FeLiC2O6 (space group #148), sulfur dopant on an oxygen site (S(O)), 1 in 24 | DFT-r2SCAN (remark: not the ground state) | total spin moment ms of the cell 20 Bohr magnetons | largest on-site spin moment 4.095 Bohr magnetons
Mn2Fe4GeGa (space group #38) | DFT-PBEsol | computed band-gap energy 0.00 eV
ScSb (scandium antimonide) (space group #194) | DFT-r2SCAN | atomic volume 25.7 Å3/atom; vs measured: ScSb (Fm-3m): volume = 25.05 Å³/atom (diffraction)
ordered TaW0.5Mo0.5C2 (space group #156), hafnium dopant on a tantalum site (Hf(Ta)) (site 1 of 2), 1 in 8 | DFT-PBEsol | near-Fermi-level density of states (DOS, window half-width ≈ 0.4 eV) 0.498 states/eV per atom
Ag3GaAl2 (space group Pmmn), (010) surface, 8.7 Å film | DFT-PBEsol | surface formation energy 1.08 J m⁻²
Al3Cu2NiZrSc2 (space group #38), neutral scandium-on-copper antisite (Sc(Cu)), 36-atom cell | DFT-PBEsol | near-Fermi-level density of states (DOS, window half-width ≈ 0.4 eV) 0.710 states/eV per atom
SnGe (space group P-4m2), neutral Ge vacancy (next to 4 Sn), 32-atom cell, Ge-rich | DFT-PBEsol (remark: doubtful) | defect formation energy 0.79 eV
Nb2Pt9Au (space group P4/mmm), neutral Pt-on-Nb antisite, 24-atom cell, from the pure elements | DFT-PBEsol | defect formation energy 3.23 eV
CuZr2Si4 (001) surface (space group #63), 9.2 Å film | r²SCAN+D3(BJ)-ATM | near-Fermi-level density of states (DOS, window half-width ≈ 0.2 eV) 0.431 states/eV per atom
K3RbCu2Au2Cl4Br8 (space group P-4m2) | r²SCANh | computed band-gap energy 0.86 eV
Pd3K2Te4 (001) surface (space group #69), 20.2 Å film | DFT-r2SCAN | electron affinity χ 3.17 eV
ordered In0.5Al1.5NAs (11-20) surface (space group #156), 7.3 Å film | DFT (LDA) | electron affinity χ 4.62 eV
Al8CuRu3 (010) surface (space group #71), 12.5 Å film | AM05 (remark: doubtful: it includes the strain energy of another functional's geometry) | surface formation energy 1.89 J m⁻²
ordered Cs0.4Li0.6At (010) surface (space group #12), 7.2 Å film | HSEsol | electron affinity χ 2.03 eV
TlBa2PCl2 (11-20) surface (space group #187), 6.7 Å film | DFT (LDA) (remark: doubtful: the gap is so narrow that the bands may be crossed or inverted) | computed lowest direct bandgap 0.125 eV
BiSnSc4N2 (space group #187), phosphorus dopant on a nitrogen site (P(N)), 1 in 8 | DFT-r2SCAN | lattice parameter a 3.390 angstrom | lattice parameter c 14.41 angstrom | average bond length at the dopant site (6 nearest neighbors) 2.456 angstrom | volume change per atom 3.417 %
Al7As2Sb5 (space group #1), neutral arsenic-on-antimony antisite (As(Sb)) (site 2 of 5), 42-atom cell | DFT-r2SCAN | computed maximum bandgap in the neighbourhood of the Fermi energy 0.808 eV | computed ε(lowest unoccupied) − ε(highest occupied) 0.808 eV
CsSe3 (space group #2) | GW (G₀W₀@r²SCAN) | computed band-gap energy 2.49 eV
pyrite-type palladium pernitride, beryllium dopant on a palladium site (Be(Pd)), 1 in 8 | MACE-MPA-0 (machine-learned potential) | ΔE_sub -0.43 eV
HfSeHBr (space group R3m), sheet, 3 layers | MACE-MPA-0+D3(BJ) (machine-learned potential) | cleavage energy Ecl 0.40 J m⁻²
MoTlOI4 (space group P1), neutral I vacancy (site 2 of 2), 28-atom cell | DFT-r2SCAN (remark: not the ground state) | total spin moment ms of the cell 5 Bohr magnetons | largest on-site spin moment 0.893 Bohr magnetons
BaSrPtGe (space group R3m), (11-20) surface, 4.4 Å film | HSE12s (remark: doubtful: it includes the strain energy of another functional's geometry) | surface formation energy 0.57 J m⁻²
ZrNbAlC (space group P-3m1) | DFT-PBEsol | near-Fermi-level density of states (DOS, window half-width ≈ 0.4 eV) 0.388 states/eV per atom
La3Rh9B2Sb (space group P-3m1), F substituting for B, 1 in 4 | r²SCAN+SOC | near-Fermi-level density of states (DOS, window half-width ≈ 0.4 eV) 0.688 states/eV per atom
Al3Co6NbTi2 (space group #25), tantalum dopant on a titanium site (Ta(Ti)) (next to 4 Al and 8 Co), 1 in 8 | GAM | near-Fermi-level density of states (DOS, window half-width ≈ 0.4 eV) 0.845 states/eV per atom
Ti2Ba3O6 (space group #139), neutral titanium monovacancy (V(Ti)), 44-atom cell | GAM | near-Fermi-level density of states (DOS, window half-width ≈ 0.4 eV) 0.329 states/eV per atom
Cs4CdFeF8 (space group Cmmm) | DFT-PBEsol | bulk modulus 34 GPa
CuBSSe (space group Cc) | DD-PBE0 | computed maximum bandgap in the neighbourhood of the Fermi energy 2.185 eV | computed ε(lowest unoccupied) − ε(highest occupied) 2.185 eV
AlGa2P3 (space group #5) | DFT-PBEsol | atomic volume 20.2 Å3/atom
stannite Cu2CdSnS4 (space group I-42m), Pt substituting for Sn, 1 in 5 | DFT-HSE06 | computed maximum bandgap in the neighbourhood of the Fermi energy 0.344 eV | computed ε(lowest unoccupied) − ε(highest occupied) 0.344 eV; vs measured: undoped Cu2CdSnS4 (stannite, I-42m): band gap = 1.29 eV (direct)
Al3Ni2V (space group #123) | LAK | near-Fermi-level density of states (DOS, window half-width ≈ 0.4 eV) 0.479 states/eV per atom
Mg3N2 (magnesium nitride) (space group #167), (11-20) surface plane, 8.1 Å film | DFT-HSE06 | electron affinity χ 2.02 eV